Crystal  Symmetry  Method  Volume [Å³/atom]  experiment
Bi2Te3  R-3m  GFN1-xTB (tight binding)  30.2  volume 33.87 Å³/atom (diffraction)